InVF6 (Fm-3m), on the lattice of LuVF6
functional: v2-sregTM
magnetic moment per atom: 0.25 μ_B/atom

Au4Mo (C2/m), -1% (010) biaxial strain
functional: rMS-RPBEl
magnetic moment per atom: 0.00 μ_B/atom

MnNi6Sn (P4/mmm)
functional: rSCAN
magnetic moment per atom: 0.78 μ_B/atom

O3PrV (Pm-3m)
functional: v2-sregTM
magnetic moment per atom: 0.79 μ_B/atom

BaMnO6SbSr (F-43m)
functional: LAK
magnetic moment per atom: 0.40 μ_B/atom

RuTi3 (Fm-3m), at p = 7.5 GPa
functional: AM05
magnetic moment per atom: 0.00 μ_B/atom

plutonium(III) oxysulfide (Pu2O2S) (P-3m1), under uniaxial strain of +2.4% in the [0001] direction
functional: HSE12s
magnetic moment per atom: 2.00 μ_B/atom

AgCsNpS3 (Cmcm), +1.2% (001) biaxial strain
functional: hybrid DFT (HSE06)
magnetic moment per atom: 0.50 μ_B/atom

H2OPu2S (P-4m2)
functional: DFT-PBEsol
magnetic moment per atom: 1.67 μ_B/atom

CrFe3Hf4 (P4/mmm)
functional: WC
magnetic moment per atom: 0.17 μ_B/atom

CaCu5-type Co5Y
functional: DFT-PBEsol
magnetic moment per atom: 1.14 μ_B/atom
measured: saturation moment per atom 1.388 μB

GdNiO2 (P4/mmm)
functional: DFT (r2SCAN)
magnetic moment per atom: 1.99 μ_B/atom

sodium ferrate(V) (Na3FeO4) (I4/mmm)
functional: DFT (LDA)
remark: not the ground state
magnetic moment per atom: 0.57 μ_B/atom

Cu8Fe2Pt (C2/m)
functional: PBEsol+SOC
magnetic moment per atom: 0.50 μ_B/atom

B2HoNi3 (P6/mmm)
functional: hybrid DFT (HSE06)
remark: not the ground state
magnetic moment per atom: 0.85 μ_B/atom

fct CoPt
functional: DFT-PBEsol
magnetic moment per atom: 1.10 μ_B/atom
measured: net moment 1.2 μB/atom

manganese disulfide (MnS2) (P-3m1), +3.6% (0001) biaxial strain
functional: rev-vdW-DF2
magnetic moment per atom: 0.96 μ_B/atom

Sn2MnTe4 (C2/m), spins parallel
functional: optB86b-vdW
magnetic moment per atom: 0.52 μ_B/atom

Al6CaMn (P4/mmm)
functional: DFT-PBEsol
magnetic moment per atom: 0.30 μ_B/atom

CoFe2Ni3Pt2 (Pmmm), -2.25% axial strain along [100] at fixed cross-section
functional: DFT-PBEsol
magnetic moment per atom: 1.28 μ_B/atom

AlCo5PtW (Amm2)
functional: DFT (LDA)
magnetic moment per atom: 0.22 μ_B/atom

CoNi3Se4 (P-43m), -1% (110) biaxial strain
functional: mBEEF
magnetic moment per atom: 0.15 μ_B/atom

AgTi (Pm-3m), using the TiRu cell parameters
functional: DFT (r2SCAN)
remark: doubtful
magnetic moment per atom: 0.57 μ_B/atom

CoGa4Sc5 (P4/mmm)
functional: vdW-DF2
magnetic moment per atom: 0.06 μ_B/atom